First-principles data

Q: What does vdW-DF-cx give for Sn2Ge2SSe3 in Cmmm (remark: doubtful: it includes the strain energy of another functional's geometry)?
A: The ΔEf is -0.41 eV per atom.

Q: What does DFT-PBEsol give for orthorhombic Nb3Ru in Cmcm (+1% biaxial strain in the (001) plane)?
A: The density of electronic states g(E) within roughly 0.2 eV on either side of the Fermi level is 0.604 states/eV per atom, the strain energy per atom is 2.880 meV atom⁻¹ and the avg. in-plane stress (+ = tension) is 3.098 GPa.

Q: What does hybrid DFT (HSE06) give for Co6CuAg in Pmm2 (at 7.5 GPa) (remark: doubtful: the cells may be in different spin or electronic states, so their differences needn't come from the stated change)?
A: The net spin moment is 1.48 μB per atom.

Task: estimate the PET-OMAD-S (machine-learned potential) result for monoclinic MgZn3Hg2Te6 in C2 (+1.6% biaxial strain in the (001) plane).
Answer: strain energy per atom 2.162 meV atom⁻¹ and avg. in-plane stress (+ = tension) 0.688 GPa

Q: What does hybrid DFT (HSE06) give for monoclinic SrCa3Ru2Ga2 in Cm (+3.38% shear strain between [010] and [100])?
A: The density of electronic states g(E) within roughly 0.4 eV on either side of the Fermi level is 0.552 states/eV per atom, the strain energy per atom is 1.641 meV atom⁻¹ and the shear stress τ is 0.528 GPa.

Task: estimate the HISS result for tetragonal LuNiP2 in P4/nmm.
Answer: density of electronic states g(E) within roughly 0.2 eV on either side of the Fermi level 0.366 states/eV per atom

Task: estimate the DFT (r2SCAN) result for monoclinic TaCu in P21/m (on the lattice of TaRh).
Answer: average nearest-neighbour interatomic distance 2.684 Å and average distance from the Cu site to its 12 nearest neighbors 2.816 Å

Q: What does DFT-PBEsol give for cubic AgCd in Pm-3m (+0.75% biaxial strain in the (001) plane)?
A: The average volume per atom is 18.3 Å³ per atom.
Measurements on unstrained AgCd (Pm-3m) find a volume of 18.46 Å³/atom (diffraction).